Crystal; Space group; Case; Method; Remark; Calculated energy gap [eV]; experiment
KNa2LaPd6B2; R-3m; -; r2SCAN; -; 0.00; -
TlCa15YSi7O32; Pm; no spin; PBE0; -; 5.37; -
Mg2SeS; Pmmn; -; DD-RSH-CAM with spin-orbit coupling; -; 4.09; -
SrMgSbCl; P4/nmm; -; HSE06; -; 1.82; -
K2PdHg2; Cmce; -; optB86b-vdW; -; 0.00; -
BaMg2P2; Pnma; -; HSE06; -; 1.88; -
Pt₄CuAg₃; P2/m; -; r2SCAN+rVV10; -; 0.00; -
InAlSi₂Se₄S₂; C2; -; HSE06; -; 2.06; -
CdBrCl; Pnma; -; HSE06; -; 3.78; -
Ba₈Ga₄HfTiTe₂O₂₄; C2/m; -; DD-r2SCANH with spin-orbit coupling; -; 3.66; -
NaBaHfSbO₆; F4̄3m; -; HSE06; -; 5.36; -
Si7C7H9; C2/m; -; HSE06; -; 4.04; -
CaY₁₂Zr₂MoO₂₄; P1̄; -; HSE06; -; 1.47; -
Hg₂Sc₆N₃S₂; P3̄m1; -; r2SCAN; -; 0.00; -
CsSrMnCrN₄; P2₁/m; -; r2SCAN; -; 0.31; -
SrNdAlGeO₆; C2/c; -; HSE06; 4f levels left out; 5.42; -
Bi₁₆O₂₅; P1; -; r2SCAN; -; 1.58; -
V3Se3I; P3m1; -; r2SCAN+D4; -; 0.41; -
HgCd₃Te₄; P4̄3m; -; DD-r2SCANH with spin-orbit coupling; -; 1.00; Cd0.75Hg0.25Te (alloy, F-43m): optical gap = 1.03 eV (film, electrodeposited, annealed at 300 C, optical absorption)
Mg₅PdCd₄Si₁₀P₂₀; I4̄; -; G0W0 with spin-orbit coupling; -; 0.55; -
RbNa₂Th₂Mg₄P₄N₂F; I4/mmm; -; r2SCAN+rVV10; -; 1.84; -
OsSbS; P2₁/c; -; DD-RSH-CAM with spin-orbit coupling; -; 1.65; band gap = 1.2 eV (powder, 300 K, handbook value)
HfZrNi₆; P6₃/mmc; -; r2SCAN; -; 0.00; -
BiNb3O10; P-1; -; HSE06; -; 2.74; -